Calculations on lithium indium oxide in Fd-3m with r²SCAN yield a formation energy of -1.93 eV atom⁻¹.
With HSE06, we obtain for barium germanate in Cmc2_1 a formation energy of -2.34 eV atom⁻¹.
Calculations on Sr2Co2O5 in Pbam with PBE+U yield a formation energy of -2.01 eV atom⁻¹.
Calculations on NaBH4 in R-3m with PBE yield a formation energy of -0.33 eV atom⁻¹. When NaBH4 (Fm-3m) is measured, the formation enthalpy is -189 kJ/mol (298.15 K, quoted from the HSC 5.1 thermochemical database).
Calculations on Y4AsP2 in R-3m with r²SCAN yield a formation energy of -1.56 eV atom⁻¹.
Calculations on La4Mn2PdRhO12 in P-1 with r2SCAN+U yield a formation energy of -2.67 eV atom⁻¹.
Calculations on U3P2S in P-3m1 with r²SCAN yield a formation energy of -1.50 eV atom⁻¹.
With r²SCAN, we obtain for Mg3Fe2H14 in P-3 a formation energy of -0.10 eV atom⁻¹.